Lattice constant a: calculated and measured

C15 CaAl2 (Fd-3m)
- calculated, MS2: 7.969 Å
- calculated, DFT (LDA): 7.851 Å
- calculated, revPBE: 8.075 Å
- calculated, DFT-PBE: 8.013 Å
- calculated, PBE0: 8.006 Å
- calculated, DFT-HSE06: 7.994 Å
- calculated, revPBE+D3: 7.857 Å
- calculated, DFT-r2SCAN: 7.98 Å
- lab: 8.04 Å (C15 (Cu2Mg type), diffraction)

RbO4Cl (F-43m)
- calculated, DFT-PBE: 7.803 Å
- lab: 7.7 Å (cubic, high-temperature phase, above 279 C)

B2 IrGa
- calculated, DFT-PBE: 3.059 Å
- calculated, DFT-PBEsol: 3.021 Å
- calculated, DFT-r2SCAN: 3.029 Å
- lab: 3.004 Å (diffraction)

BaZnBi2 (I4/mmm)
- calculated, DFT-r2SCAN: 4.635 Å
- lab: 4.846 Å (SrZnBi2 type, single crystal, X-ray diffraction)
- lab: 4.86 Å (X-ray diffraction)
- lab: 4.855 Å (tetragonal, SrMnBi2-type, powder X-ray diffraction)
- lab: 4.853 Å (tetragonal, isostructural with SrMnBi2, powder XRD refinement)

SnBr2 (P63/m)
- calculated, r²SCAN+rVV10: 12.35 Å
- calculated, DFT-r2SCAN: 12.77 Å
- lab: 12.282 Å (hexagonal, single crystal, X-ray diffraction)

Np3Te4 (I-43d)
- calculated, DFT-PBEsol: 9.133 Å
- lab: 9.4 Å (Th3P4 type)
- lab: 9.405 Å (diffraction)

CuCN (R3m)
- calculated, r²SCAN+D3(BJ): 5.668 Å
- calculated, HSE06+D3: 6.304 Å
- lab: 5.912 Å (powder, 10 K, neutron diffraction)

cubic Cs2NaFeF6
- calculated, DFT-PBE: 8.873 Å
- lab: 8.739 Å (cubic elpasolite, high-pressure form)

PrMnGe (P4/nmm)
- calculated, DFT-PBEsol: 3.982 Å
- lab: 4.182 Å

hexagonal TmMnO3 (P63cm)
- calculated, PBE+U: 6.128 Å
- lab: 6.095 Å (hexagonal ferroelectric, powder, 300 K, diffraction)
- lab: 6.062 Å (hexagonal)
- lab: 6.084 Å (hexagonal, powder, XRD Rietveld refinement)
- lab: 6.092 Å (hexagonal)

ilmenite-type ZnGeO3 (R-3)
- calculated, DFT-r2SCAN: 4.966 Å
- calculated, DFT-PBE: 5.043 Å
- calculated, DFT-PBEsol: 4.984 Å
- calculated, DFT-HSE06: 4.962 Å
- lab: 4.957 Å (ilmenite type, high-pressure phase)

Ti3CdC (Pm-3m)
- calculated, DFT-PBEsol: 4.19 Å
- lab: 4.229 Å (cubic antiperovskite)

TiOsP (P-62m)
- calculated, DFT-r2SCAN: 6.226 Å
- calculated, DFT-PBEsol: 6.217 Å
- lab: 6.285 Å (powder X-ray diffraction)

KMnP (P4/nmm)
- calculated, DFT-PBEsol: 3.868 Å
- lab: 4.235 Å (powder, 12 K, neutron diffraction)
- lab: 4.25 Å (295 K, neutron powder diffraction)
- lab: 4.275 Å (diffraction)

HoPO4 (I41/amd)
- calculated, DFT-r2SCAN: 6.862 Å
- calculated, DFT-PBEsol: 6.857 Å
- calculated, revTPSS: 6.894 Å
- calculated, B3LYP: 6.925 Å
- calculated, rVV10: 6.92 Å
- calculated, PBE0: 6.879 Å
- calculated, DFT (LDA): 6.776 Å
- calculated, DFT-PBE: 6.945 Å
- lab: 6.892 Å (powder X-ray diffraction)
- lab: 6.877 Å (xenotime, single crystal, single-crystal X-ray diffraction)

pyrochlore Yb2Ti2O7
- calculated, DFT-HSE06: 10 Å
- calculated, PBE0: 10 Å
- calculated, PBE+D3: 10.05 Å
- calculated, BEEF-vdW: 10.18 Å
- calculated, DFT-PBE: 10.12 Å
- calculated, vdW-DF2: 10.28 Å
- calculated, DFT-r2SCAN: 10.02 Å
- calculated, DFT (LDA): 9.896 Å
- lab: 10.007 Å (cubic pyrochlore, 100 K, neutron powder diffraction)
- lab: 10.03 Å (cubic pyrochlore, 300 K, powder X-ray diffraction)
- lab: 10.03 Å (pyrochlore)